| compound | space group | system | method | remark | result | lab value |
|---|---|---|---|---|---|---|
| ZrNi3Ge2 | P63/mmc | (10-10) surface, 3.4 Å film | HSE | doubtful: it includes the strain energy of another functional's geometry | surface energy 1.83 J/m2 | - |
| UAs | Pm3̄m | substitutional silicon on the arsenic site, site fraction 1/16 | GGA-PBEsol | - | lattice constant a 3.446 Å; mean distance from the doped site to its 8 nearest neighbours 2.960 Å; change in volume per atom -0.366 % | - |
| SnGe₂Se₂Te | Cmc2₁ | (100) surface, 8.7 Å thick film | vdW-DF2 | - | electron affinity 4.10 eV | - |
| TaCuGe | Pnma | neutral tantalum monovacancy, periodic cell with 24 atoms | HISS | - | density of states within about 0.4 eV of the Fermi level 0.236 states/eV per atom | - |
| ordered YP₀.₈Sb₀.₂ | R3̄m | (112̄0) surface, 6.0 Å thick film | rev-vdW-DF2 | - | density of states within about 0.2 eV of the Fermi level 0.472 states/eV per atom | - |
| Ti₅In₂Sb | I4/mmm | (100) surface, 6.2 Å thick film | WC | - | work function 3.78 eV | - |
| TiSnPtS6 | Cm | neutral Pt interstitial, 27-atom cell, from the pure elements | MACE-MPA-0 (machine-learned potential) | doubtful: it includes the strain energy of another functional's geometry | formation energy 0.31 eV | - |
| Ti₃VWC₅ | R3m | neutral vanadium monovacancy, 40 atoms per supercell, pure elements as reference | GGA-PBEsol | - | formation energy 5.07 eV | - |
| Ca₄Sn₂N | I4₁/amd | (001) surface, 21.5 Å thick film | r²SCAN | - | work function 3.73 eV | - |
| post-perovskite MgGeO3 | Cmcm | Mo substituting for Mg, 1 in 6 | vdW-DF-C09 | doubtful: the moment doesn't fit the electron count, so bands are partly filled on this k-mesh | net spin moment of the cell 2.375 μB; largest spin moment on one atom 1.892 μB | - |
| Ag₅F₄Br | I4/m | (100) surface, 7.8 Å thick film | PET-MAD-S 1.6 (machine-learned potential) | doubtful: the cells may differ in a second way, such as a distortion that only some of them made, so their differences needn't come from the stated change | surface energy 0.36 J/m2 | - |
| La₄Sc | I4/mmm | (101) surface, 7.2 Å thick film | GGA-PBEsol | - | work function 2.92 eV | - |
| In3As2Sb | P63mc | Si substituting for As (site 1 of 2), 1 in 12 | r2SCAN+D3(BJ) | - | substitution energy 1.46 eV | - |
| FeRhNi₂ | P4/mmm | - | GGA-PBEsol | - | density of states within about 0.4 eV of the Fermi level 1.003 states/eV per atom; spin polarisation near the Fermi level -13.84 %; shear modulus (Hill average) 110.0 GPa; Young's modulus (Hill average) 284.8 GPa; elastic constant C11 313.5 GPa; elastic constant C12 201.8 GPa | - |
| Ba₅AgZn₄ | P4/mmm | - | PET-OMat-S (machine-learned potential) | - | elastic constant C44 14.66 GPa; Poisson's ratio (Hill average) 0.231; longitudinal speed of sound in a polycrystal 2.810 km/s; transverse speed of sound in a polycrystal 1.661 km/s; elastic Debye temperature 167.3 K | - |
| C14 TaCo2 | P63/mmc | - | r²SCAN | - | lattice constant a 4.784 Å; lattice constant c 7.765 Å | a = 4.797, c = 7.827 Å (α, MgZn2 type, X-ray diffraction) |
| ZnWN₂ | P6₃/mmc | - | r²SCAN | - | lattice constant a 2.910 Å; lattice constant c 10.79 Å; density 11.63 g/cm³; mean distance to the nearest neighbour 2.140 Å; mean distance from Zn to its 6 nearest neighbours 2.184 Å | - |
| LaIr | P6₃/mmc | substitutional yttrium on the lanthanum site, site fraction 1/16 | GGA-PBEsol | - | density of states within about 0.4 eV of the Fermi level 0.463 states/eV per atom | - |
| InN | - | substitutional chromium on the indium site, site fraction 1/24 | HSE | doubtful: the moment doesn't fit the electron count, so bands are partly filled on this k-mesh | computed widest gap near the Fermi level 0.876 eV; computed gap between filled and empty levels 0.000 eV; net spin moment of the cell 2 μB; largest spin moment on one atom 1.879 μB | undoped InN (P63mc): band gap 0.67 eV |
| CrTi2ZrN4 | R3m | (11-20) surface, 6.1 Å film | BLYP | doubtful: it includes the strain energy of another functional's geometry | surface energy 2.10 J/m2 | - |
| Ta₃Si | P1 | substitutional titanium on the tantalum site (4-fold site), site fraction 1/24 | r²SCAN | - | density of states within about 0.4 eV of the Fermi level 0.614 states/eV per atom | - |
| CuRh2O4 | Fd-3m | - | r²SCAN | doubtful: the cell's symmetry or starting geometry may have kept it from a lower structure | lattice constant a 8.507 Å | - |
| ordered Cd₀.₂₅Zn₀.₇₅Se | Pmm2 | substitutional indium on the zinc site (site 2 of 2), site fraction 1/12 | DFT-LDA | - | computed widest gap near the Fermi level 0.566 eV; computed gap between filled and empty levels 0.000 eV | Cd0.25Zn0.75Se (alloy, F-43m): band gap 2.46 eV (film, 15 K, photoluminescence) |
| MgSc₄PdCu₂ | R3̄m | - | r2SCAN+D3(BJ) | - | density of states within about 0.2 eV of the Fermi level 0.713 states/eV per atom | - |